First-principles data

Within HSEsol, AgTaSe2 [No. 194] is found to have a calculated VBM–CBM gap of 0.07 eV.
NaMn2SbTe [No. 107] was studied in DFT-r2SCAN, where its calculated VBM–CBM gap equals 0.74 eV.
PdICl [No. 14] was studied in DFT-HSE06, where its calculated VBM–CBM gap equals 1.68 eV.
Within DFT-HSE06, TiI3Br [No. 7] is found to have a calculated VBM–CBM gap of 1.95 eV.
AgAsSe2 [No. 14] was studied in DFT-HSE06, where its calculated VBM–CBM gap equals 0.61 eV. Experiment gives AgAsSe2 (rocksalt (B1), Fm-3m) a band gap of 0.9 eV.
spinel zinc gallate [No. 227] was studied in DFT-HSE06, where its calculated VBM–CBM gap equals 4.39 eV.
CsCuBeS2 [No. 67] was studied in DFT-r2SCAN, where its calculated VBM–CBM gap equals 1.98 eV.
Within DFT-r2SCAN, VMnGe2 [No. 4] is found to have a calculated VBM–CBM gap of 0.00 eV.
Within DFT-r2SCAN, Li2MgGeO4 [Imma] is found to have a calculated VBM–CBM gap of 4.25 eV. In experiments on Li2MgGeO4 (orthorhombic Pmn2_1, Pmn21), the band gap is 5.47 eV (powder, 300 K, diffuse reflectance spectroscopy).
orthorhombic diiron phosphide was studied in DFT-PBE, where its calculated VBM–CBM gap equals 0.00 eV. Experiment gives Fe2P (P-62m) a band gap of 0 eV (metallic, no gap).
KTl2YCl6 [Fm-3m] was studied in r2SCAN0, where its calculated VBM–CBM gap equals 6.07 eV.
Within DFT-HSE06, Li7ONTe [Imma] is found to have a calculated VBM–CBM gap of 3.43 eV.
Within r2SCANh, Pb2YF7 [No. 1] is found to have a calculated VBM–CBM gap of 5.83 eV.
CdFeO3 [No. 146] was studied in DFT-r2SCAN, where its calculated VBM–CBM gap equals 0.40 eV.
La2I3 [C2/m] was studied in DFT-HSE06, where its calculated VBM–CBM gap equals 0.50 eV.
NaBe2BO3F2 [P63] was studied in DFT-HSE06, where its calculated VBM–CBM gap equals 8.49 eV.
LaCrAsO [No. 129] was studied in DFT-r2SCAN, where its calculated VBM–CBM gap equals 0.00 eV.
Within DFT-HSE06, Cd2AlSbO6 [No. 14] is found to have a calculated VBM–CBM gap of 3.38 eV.
RbScCrF6 [No. 99] was studied in r2SCAN+U, where its calculated VBM–CBM gap equals 2.27 eV.
Zn5Te3S2 [No. 119] was studied in DD-RSH-CAM with spin-orbit coupling, where its calculated VBM–CBM gap equals 2.09 eV.
Th7Fe3 [No. 186] was studied in DFT-PBE, where its calculated VBM–CBM gap equals 0.00 eV. In the lab, it shows a band gap of 0 eV (a metal, no gap).
Li2ZnGeSe4 [I-4] was studied in HSEsol, where its calculated VBM–CBM gap equals 2.87 eV. Experiment gives Li2ZnGeSe4 (monoclinic, Pc) a band gap of 1.86 eV.
Ba2CaCl6 [No. 14] was studied in r2SCAN+rVV10, where its calculated VBM–CBM gap equals 5.70 eV.
Cu2WO4 [Fmm2] was studied in DFT-HSE06, where its calculated VBM–CBM gap equals 1.46 eV. As measured, Cu2WO4 (P1) has a band gap of 1.97 eV (powder, diffuse reflectance).